Calculated properties

r2SCAN run on Au₂GeMg₃ in P4/mmm, no. 123 finished: volume = 18.0 Å³/atom
r2SCAN run on OPaS in P4/nmm, no. 129 finished: volume = 16.5 Å³/atom
r2SCAN run on AlInS₅Sr₂ in Cmc2₁, no. 36 finished: volume = 23.3 Å³/atom
r2SCAN run on Tl2Cu3RhF12 in C2/m finished: volume = 15.2 Å³/atom
r2SCAN run on Ti3SnN2 in P63/mmc finished: volume = 12.6 Å³/atom
r2SCAN run on CaZn₁₇Zr in R3m, no. 160 finished: volume = 15.2 Å³/atom
r2SCAN+U run on V₃O₇ (trivanadium heptoxide) in I4/mmm, no. 139 finished: volume = 11.6 Å³/atom
r2SCAN+U run on F₇K₂Pu in C2/c, no. 15 finished: volume = 14.9 Å³/atom
r2SCAN+rVV10 run on AgK₂Se₈U₃ in Cm, no. 8 finished: volume = 32.2 Å³/atom
r2SCAN+U run on Ni₁₅O₁₆ in R3̄m, no. 166 finished: volume = 9.3 Å³/atom
r2SCAN run on TaCo2B4 in Immm finished: volume = 8.3 Å³/atom
r2SCAN run on AlBaMg₂Pd in P4/mmm, no. 123 finished: volume = 25.8 Å³/atom
r2SCAN+rVV10 run on C₈H₆Br₂O in P2₁2₁2₁, no. 19 finished: volume = 12.1 Å³/atom
r2SCAN run on Ag₄CaPd in F4̄3m, no. 216 finished: volume = 19.2 Å³/atom
r2SCAN+rVV10 run on FeC₆H₂O₄N₂·2H₂O in P1̄, no. 2 finished: volume = 9.1 Å³/atom; vs expt.: volume 9.85 Å³/atom (293 K, diffraction)
r2SCAN run on Ba2Ag3Zn4Al in P-4m2 finished: volume = 23.1 Å³/atom
r2SCAN run on Mo6Co7 in R-3m finished: volume = 12.8 Å³/atom; vs expt.: volume 12.90 Å³/atom (diffraction)
r2SCAN+rVV10 run on Cl₅Np₂O₂ in Cmmm, no. 65 finished: volume = 25.8 Å³/atom
r2SCAN+rVV10 run on At₂HY in P6₃/mmc, no. 194 finished: volume = 28.3 Å³/atom
r2SCAN run on Al₃RuY₂ in P6₃/mmc, no. 194 finished: volume = 19.2 Å³/atom
r2SCAN+rVV10 run on HgOPb in P4/nmm, no. 129 finished: volume = 22.7 Å³/atom
r2SCAN run on Cu₂Ir in P3̄m1, no. 164 finished: volume = 12.7 Å³/atom
r2SCAN+U run on Fe10O11 in P-1 finished: volume = 10.4 Å³/atom
r2SCAN run on FeScSi in I4/mmm, no. 139 finished: volume = 15.8 Å³/atom
r2SCAN+rVV10 run on MgHgSe2 in Pmn21 finished: volume = 27.5 Å³/atom
r2SCAN run on NiPdO in P4/mmm finished: volume = 11.6 Å³/atom
r2SCAN run on NiPtY in Imma, no. 74 finished: volume = 16.9 Å³/atom
r2SCAN run on Ca₈IrMg₂ in C2/m, no. 12 finished: volume = 33.6 Å³/atom
r2SCAN+rVV10 run on Ba2SnSbTe5 in Cmc21 finished: volume = 36.8 Å³/atom
r2SCAN run on Al₅SrZn₇ in Imm2, no. 44 finished: volume = 17.0 Å³/atom
r2SCAN run on Ir₅PtSc₆ in Cmmm, no. 65 finished: volume = 16.8 Å³/atom
r2SCAN run on Gd₂O₂(CN₂) (gadolinium dioxymonocyanamide) in P3̄m1, no. 164 finished: volume = 14.5 Å³/atom